Calculated properties

hexagonal NaSnP (space group P63mc), neutral vacancy on the Na sublattice (V_Na), 24-atom supercell by PBE+D3 -> calculated width of the largest electronic gap close to EF 0.583 eV, calculated E_gap (HOMO-LUMO) 0.000 eV [lab value: undoped NaSnP (P63mc): band gap = 0.95 eV (powder, diffuse reflectance)]
rhombohedral CaHfO2F2 (space group R3m), neutral Hf interstitial (Hf_i), 24-atom supercell by PBE -> calculated width of the largest electronic gap close to EF 3.550 eV
rock-salt PbSe (space group Fm-3m) by PBE -> calculated width of the largest electronic gap close to EF 0.439 eV, calculated E_gap (HOMO-LUMO) 0.439 eV [lab value: band gap = 0.28 eV (direct)]
trigonal InGaAlP3 (space group P3m1), neutral Ga antisite on the In site (Ga_In) (site 2 of 2), 36-atom supercell by PBE+D3 -> calculated width of the largest electronic gap close to EF 0.970 eV, calculated E_gap (HOMO-LUMO) 0.970 eV
orthorhombic hafnium titanate (space group Pmc21), neutral vacancy on the O sublattice (V_O) (next to 2 Ti), 24-atom supercell by PBE0 -> calculated width of the largest electronic gap close to EF 3.100 eV, calculated E_gap (HOMO-LUMO) 2.406 eV [lab value: HfTiO4 (orthorhombic, Pbcn): optical gap = 3.42 eV (nanostructure, nanocrystalline sputtered film, allowed indirect transition, optical transmission)]
orthorhombic germanium diselenide (space group Fdd2), Sb atom occupying a Ge lattice site (Sb_Ge) (site 1 of 2), Sb doping level: 16.7% by PBE0 (remark: doubtful) -> calculated width of the largest electronic gap close to EF 1.548 eV [lab value: undoped GeSe2 (amorphous): optical gap = 2.18 eV (298 K, Tauc gap)]
rhombohedral yttrium orthoaluminate (space group R32) by HSE06@PBE -> calculated width of the largest electronic gap close to EF 5.986 eV, calculated E_gap (HOMO-LUMO) 5.986 eV
monoclinic GaAl5N6 (space group Cm), O atom occupying a N lattice site (O_N) (site 4 of 6), O doping level: 16.7% by PBEsol -> calculated width of the largest electronic gap close to EF 2.402 eV, calculated E_gap (HOMO-LUMO) 0.000 eV
rhombohedral InScCdO4 (space group R3m), F atom occupying an O lattice site (F_O) (next to 3 Sc), site fraction 1/16 by PBEsol -> calculated width of the largest electronic gap close to EF 1.243 eV, calculated E_gap (HOMO-LUMO) 0.000 eV
Al3GaP4 (space group P-43m), neutral P interstitial, 32-atom cell by PBEsol -> calculated width of the largest electronic gap close to EF 0.342 eV, calculated E_gap (HOMO-LUMO) 0.000 eV
PbSnI4 (space group R-3m) by HSE06 -> calculated width of the largest electronic gap close to EF 2.564 eV, calculated E_gap (HOMO-LUMO) 2.564 eV
trigonal Cd5HgS5Se (space group P31m) by HSE06 -> calculated width of the largest electronic gap close to EF 1.830 eV, calculated E_gap (HOMO-LUMO) 1.830 eV
monoclinic zinc metasilicate (space group C2/m) by B3LYP+D3(BJ)-ATM -> calculated width of the largest electronic gap close to EF 4.862 eV, calculated E_gap (HOMO-LUMO) 4.862 eV
tausonite (strontium titanate) by r2SCAN -> calculated width of the largest electronic gap close to EF 2.349 eV, calculated E_gap (HOMO-LUMO) 2.349 eV [lab value: band gap = 3.2 eV (298 K)]
tetragonal Hf3ZrO8 (space group I-42m), neutral vacancy on the O sublattice (V_O) (next to 1 Hf and 1 Zr), 24-atom supercell by PBE0@PBE -> calculated width of the largest electronic gap close to EF 3.463 eV, calculated E_gap (HOMO-LUMO) 2.837 eV
trigonal MgSn2SSe2 (space group P-3m1), Cl atom occupying a S lattice site (Cl_S), site fraction 1/4 by LAK -> calculated width of the largest electronic gap close to EF 0.334 eV, calculated E_gap (HOMO-LUMO) 0.000 eV